Calculated properties

1. KSr₃SiCl₃ (Pm-3m, No. 221): HSEsol formation energy -1.70 eV per atom
2. Li2GeO3 (Cmc21): GGA-PBEsol magnetic moment 0.00 μB per atom
3. MgCrB₄ (P6/mmm, No. 191), NM calculation: r²SCAN bulk modulus 205 GPa
4. alpha-HgI₂: HSE calculated band gap 2.05 eV; vs expt.: band gap = 2.13 eV
5. NaSrLuCl₆ (R3, No. 146): GGA-PBE density 2.96 g/cm³, energy above competing phases 19 meV/atom, cohesive energy 3.97 eV/atom
6. KMnBr₃ (Pnma, No. 62): r2SCAN+rVV10 volume 27.8 Å³ per atom
7. CaZn₂N₂ (I4/mmm, No. 139): r²SCAN volume 12.8 Å³ per atom
8. Ba₂As (R-3m, No. 166): r2SCAN+rVV10 volume 52.5 Å³ per atom; vs expt.: Ba2As (I4/mmm): volume = 38.07 Å³/atom (diffraction)